At the hybrid DFT (HSE06) level, a thin (001)-oriented layer of Pt2NiCu3 (about 11 Å thick (on the ordered crystal's own axes), with Ru for the outermost Cu) shows a net spin moment of 0.67 μB/atom.
At the vdW-DF2 level, the Pd2Cu2InSn (100) surface [I4mm, #107] (5.6 Å film) shows a vacuum work function of 4.37 eV.
At the HSE03 level, the (101) surface of Ba3Mg2 [P4/mmm] (16.8 Å film) shows an electronic density of states near the Fermi level (within about 0.2 eV) of 1.077 states/eV per atom.
At the DFT (r2SCAN) level, the (100) surface of HfWS4 [P21] (11.3 Å film) shows an E_vac − E_CBM of 4.94 eV.
According to DFT (r2SCAN), O substituting for F in CaTiF6 [Fm-3m] (1 in 24) has a calculated largest gap near EF of 3.354 eV and a calculated E_LUMO − E_HOMO of 0.000 eV.
At the DFT (PBEsol) level, LaYbSe2S [Cmc21, #36] shows an average volume per atom of 24.9 Å³/atom.
At the DFT (PBEsol) level, the BaSbAsO6 (11-20) surface [P312, #149] (10.3 Å film) shows an ionisation energy of 7.01 eV.
At the DFT (r2SCAN) level, the (100) surface of CaZrP [P4/nmm] (14.4 Å film) shows a mean distance to the closest neighbouring atom of 2.843 angstrom, a height difference between the highest and lowest nuclei in the film of 12.63 angstrom and a shortest interatomic contact of 2.658 angstrom.
At the hybrid DFT (HSE06) level, a neutral Sn vacancy (next to 1 C) in Sn3Si3CGe5 [Cm] (36-atom cell, from the pure elements) (remark: doubtful: it includes the strain energy of another functional's geometry) shows an E_form of 2.88 eV.
At the DFT (r2SCAN) level, SrCeN2 [R-3m, #166] shows a lattice parameter a of 3.638 angstrom, a unit cell dimension c of 17.95 angstrom, a crystal density of 6.194 g cm⁻³, a mean distance to the closest neighbouring atom of 2.513 angstrom and a shortest interatomic contact of 2.439 angstrom. As measured, it has a = 3.622, c = 17.958 Å (diffraction).
At the HISS+SOC level, the (10-11) surface of Li6UO6 [R-3m] (15.5 Å film) shows a calculated lowest direct bandgap of 4.764 eV.
According to r2SCAN+D3(BJ), a Te atom occupying a P lattice site (TeP) (4-fold site) in LiP (lithium monophosphide) [P21/c, #14] (1 in 32) has a total magnetization of the cell of 1 Bohr magnetons and a largest local spin magnetic moment μ_spin of 0.235 Bohr magnetons.
According to hybrid DFT (HSE06), Ti4Mn4Co4SnGe3 [P-43m] has a crystal density of 8.309 g cm⁻³, a mean distance to the closest neighbouring atom of 2.495 angstrom, a lattice parameter a of 5.814 angstrom, an average distance from Ge to its 8 nearest neighbors of 2.503 angstrom and an average distance from Sn to its 8 nearest neighbors of 2.563 angstrom.
At the rMS-RPBEl level, Ag2ZnAlTe4 [I-4, #82] shows an electronic density of states near the Fermi level (within about 0.4 eV) of 0.517 states/eV per atom.
According to DFT (PBEsol), a neutral Li interstitial in Pb7Se2Te5 [P-1] (28-atom cell) has a displacement d_max of the most displaced host atom of 0.251 angstrom.
At the hybrid DFT (HSE06) level, a neutral Ga vacancy in CeNiGa [P-62m] (27-atom cell) (remark: doubtful) shows an electronic density of states near the Fermi level (within about 0.4 eV) of 0.712 states/eV per atom.